Simulation summary

K2ThAu2Te4 [C2/m], neutral Au-on-Th antisite, 36-atom cell by SCAN+rVV10 => calculated maximum bandgap in the neighbourhood of the Fermi energy 0.696 eV, calculated gap between the highest occupied and lowest unoccupied levels 0.000 eV
copper metasilicate (CuSiO3) [Pmma, #51], niobium substitutional on silicon (NbSi), 12.5% Nb by rVV10 (remark: not the ground state; doubtful) => calculated maximum bandgap in the neighbourhood of the Fermi energy 0.941 eV [measured: undoped CuSiO3 (dehydrated dioptase, R-3): band gap = 3.52 eV (powder, 300 K, UV-VIS reflectance)]
BiSbSe2Te [P-1, #2], bromine substitutional on selenium (BrSe) (next to 2 Bi and 1 Sb), 1 in 12 by r2SCAN+D3(BJ) => calculated maximum bandgap in the neighbourhood of the Fermi energy 0.824 eV, calculated gap between the highest occupied and lowest unoccupied levels 0.000 eV [measured: undoped BiSbSe2Te (phase not stated): band gap = 0.3 eV (single crystal, approximate, bulk gap of topological insulator)]
AlIn6PAs6 [Imm2, #44], neutral missing indium atom (VIn) (site 1 of 3), 28-atom cell by DFT-r2SCAN => calculated maximum bandgap in the neighbourhood of the Fermi energy 0.255 eV, calculated gap between the highest occupied and lowest unoccupied levels 0.000 eV
Sc2In3AlN6 [Pmm2], neutral Sc vacancy (site 2 of 2), 48-atom cell by DD-r2SCANH (remark: doubtful: the moment doesn't fit the electron count, so bands are partly filled on this k-mesh) => calculated maximum bandgap in the neighbourhood of the Fermi energy 1.163 eV, calculated gap between the highest occupied and lowest unoccupied levels 0.000 eV, total spin magnetic moment of the cell 1.25 Bohr magnetons, maximum atom-resolved spin moment 0.442 Bohr magnetons
Mg6SiO8 [Fm-3m], Al substituting for Mg, 1 in 12 by DFT-HSE06 => calculated maximum bandgap in the neighbourhood of the Fermi energy 6.123 eV, calculated gap between the highest occupied and lowest unoccupied levels 0.000 eV
beta-SeO2 [Pmc21], Ir substituting for Se (site 2 of 2), 1 in 8 by rVV10 => calculated maximum bandgap in the neighbourhood of the Fermi energy 0.874 eV, calculated gap between the highest occupied and lowest unoccupied levels 0.874 eV
bismuth tantalate (BiTaO4) [P-1, #2], gallium substitutional on bismuth (GaBi) (site 1 of 2), 1 in 4 by PBE0 => calculated maximum bandgap in the neighbourhood of the Fermi energy 5.054 eV, calculated gap between the highest occupied and lowest unoccupied levels 5.054 eV [measured: undoped BiTaO4 (P-1): band gap = 2.77 eV (powder, UV-visible diffuse reflectance)]
Al7P6As [Imm2], Mg substituting for Al (site 1 of 4), 1 in 14 by DFT-r2SCAN (remark: doubtful: the moment doesn't fit the electron count, so bands are partly filled on this k-mesh) => calculated maximum bandgap in the neighbourhood of the Fermi energy 1.478 eV, calculated gap between the highest occupied and lowest unoccupied levels 0.000 eV
hexagonal tungsten disilicide [P6222, #180] by DFT-HSE06 => calculated maximum bandgap in the neighbourhood of the Fermi energy 0.459 eV, calculated gap between the highest occupied and lowest unoccupied levels 0.459 eV [measured: WSi2 (hexagonal, P6222): band gap = 0.4 eV (film, thermal gap from intrinsic region above 800 K, metastable phase, sheet resistivity vs temperature)]
InAlPSb [Pmc21], Si substituting for Sb, 1 in 8 by SCAN+rVV10 => calculated maximum bandgap in the neighbourhood of the Fermi energy 0.373 eV, calculated gap between the highest occupied and lowest unoccupied levels 0.000 eV
Zr4Sr3BaO12 [Pm, #6], neutral missing oxygen atom (VO) (site 1 of 8), 40-atom cell by HISS => calculated maximum bandgap in the neighbourhood of the Fermi energy 4.290 eV, calculated gap between the highest occupied and lowest unoccupied levels 1.673 eV
Li3ClI2 [Imm2, #44], tellurium substitutional on iodine (TeI), 1 in 10 by PBE0 => calculated maximum bandgap in the neighbourhood of the Fermi energy 2.901 eV, calculated gap between the highest occupied and lowest unoccupied levels 2.378 eV, total spin magnetic moment of the cell 1 Bohr magnetons, maximum atom-resolved spin moment 0.486 Bohr magnetons
Y2H2BrI3 [P3m1, #156], neutral argon in an interstitial position (Ar_i), 32-atom cell by rev-vdW-DF2 => calculated maximum bandgap in the neighbourhood of the Fermi energy 2.878 eV, calculated gap between the highest occupied and lowest unoccupied levels 2.878 eV
ordered In0.75Al0.25P [I-42m, #121] by PBEsol+D3 => calculated maximum bandgap in the neighbourhood of the Fermi energy 1.095 eV, calculated gap between the highest occupied and lowest unoccupied levels 1.095 eV [measured: In0.75Al0.25P (alloy, P63mc): band gap = 2.05 eV (nanostructure, 300 K, cathodoluminescence)]
Al3Ga4N7 [Cm, #8], zinc substitutional on gallium (ZnGa) (site 4 of 4), 1 in 8 by DFT-PBEsol => calculated maximum bandgap in the neighbourhood of the Fermi energy 2.423 eV, calculated gap between the highest occupied and lowest unoccupied levels 0.000 eV
HfPt2S3Se3, As substituting for S (site 2 of 3) in a sheet, 1 in 9 by TM => calculated maximum bandgap in the neighbourhood of the Fermi energy 1.075 eV, calculated gap between the highest occupied and lowest unoccupied levels 0.000 eV
potassium germyl (KGeH3) [Pm, #6], antimony substitutional on germanium (SbGe), 1 in 6 by B1WC => calculated maximum bandgap in the neighbourhood of the Fermi energy 1.895 eV, calculated gap between the highest occupied and lowest unoccupied levels 1.038 eV, total spin magnetic moment of the cell 1 Bohr magnetons, maximum atom-resolved spin moment 0.228 Bohr magnetons
Cd3BeTe4 [P-43m, #215], gallium substitutional on cadmium (GaCd), 1 in 12 by DFT (LDA) => calculated maximum bandgap in the neighbourhood of the Fermi energy 0.727 eV, calculated gap between the highest occupied and lowest unoccupied levels 0.000 eV
CaSnO3 [Pnma], S substituting for O (next to 2 Ca and 2 Sn), 1 in 24 by DFT-r2SCAN => calculated maximum bandgap in the neighbourhood of the Fermi energy 2.563 eV, calculated gap between the highest occupied and lowest unoccupied levels 2.563 eV [measured: undoped CaSnO3 (Pnma): optical gap = 4.44 eV (at an unstated temperature)]
K2TiBr4I2 [C2/m], Nb substituting for Ti, 1 in 4 by DFT-HSE06 (remark: doubtful) => calculated maximum bandgap in the neighbourhood of the Fermi energy 1.507 eV
Zn3MgSTe3 [Amm2, #38], bromine substitutional on sulfur (BrS), 1 in 4 by DFT-HSE06 => calculated maximum bandgap in the neighbourhood of the Fermi energy 1.481 eV, calculated gap between the highest occupied and lowest unoccupied levels 0.000 eV
LiNbO3-type zinc metastannate [R3c, #161], beryllium substitutional on tin (BeSn), 1 in 8 by r2SCAN+D3(BJ)-ATM => calculated maximum bandgap in the neighbourhood of the Fermi energy 2.060 eV, calculated gap between the highest occupied and lowest unoccupied levels 0.189 eV [measured: undoped ZnSnO3 (R3c): band gap = 3.4 eV]
Ba2GeSe4 [P21/m] by DFT-r2SCAN => calculated maximum bandgap in the neighbourhood of the Fermi energy 1.883 eV, calculated gap between the highest occupied and lowest unoccupied levels 1.883 eV
BiGdO3 [Cm, #8] by PBEsol+SOC => calculated maximum bandgap in the neighbourhood of the Fermi energy 2.529 eV, calculated gap between the highest occupied and lowest unoccupied levels 2.529 eV [measured: BiGdO3 (fluorite-type cubic, Fm-3m): band gap = 2.25 eV (powder, UV-Vis diffuse reflectance)]
AlInLi2Se4 [I-42m, #121], neutral aluminum-on-indium antisite defect (AlIn), 40-atom cell by DFT-r2SCAN => calculated maximum bandgap in the neighbourhood of the Fermi energy 2.083 eV, calculated gap between the highest occupied and lowest unoccupied levels 2.083 eV
In2Ga3N5 [I-4m2] by DFT-HSE06 => calculated maximum bandgap in the neighbourhood of the Fermi energy 1.610 eV, calculated gap between the highest occupied and lowest unoccupied levels 1.610 eV [measured: In2Ga3N5 (alloy, P63mc): band gap = 2.05 eV (film, optical transmission)]
CsPH [P1, #1] by DD-r2SCANH => calculated maximum bandgap in the neighbourhood of the Fermi energy 3.878 eV, calculated gap between the highest occupied and lowest unoccupied levels 3.878 eV
GaIn7P2As6 [Pmm2, #25] by DFT-HSE06 => calculated maximum bandgap in the neighbourhood of the Fermi energy 0.627 eV, calculated gap between the highest occupied and lowest unoccupied levels 0.627 eV
In2Ge2O7 [Fd-3m] by r2SCAN+rVV10 => calculated maximum bandgap in the neighbourhood of the Fermi energy 2.039 eV, calculated gap between the highest occupied and lowest unoccupied levels 2.039 eV [measured: In2Ge2O7 (C2/m): band gap = 4.43 eV]
zirconium germanate (ZrGeO4) [I41/a, #88], manganese substitutional on germanium (MnGe), 25% Mn by AM05+U => calculated maximum bandgap in the neighbourhood of the Fermi energy 1.372 eV, calculated gap between the highest occupied and lowest unoccupied levels 1.372 eV
LiO [C2/m], Mg substituting for Li, 12.5% Mg by RS-DDH => calculated maximum bandgap in the neighbourhood of the Fermi energy 4.893 eV, calculated gap between the highest occupied and lowest unoccupied levels 4.893 eV, total spin magnetic moment of the cell 1 Bohr magnetons, maximum atom-resolved spin moment 0.516 Bohr magnetons [measured: undoped LiO (P63/mmc): optical gap = 3.0 eV (powder, 295 K, UV/Vis diffuse reflectance)]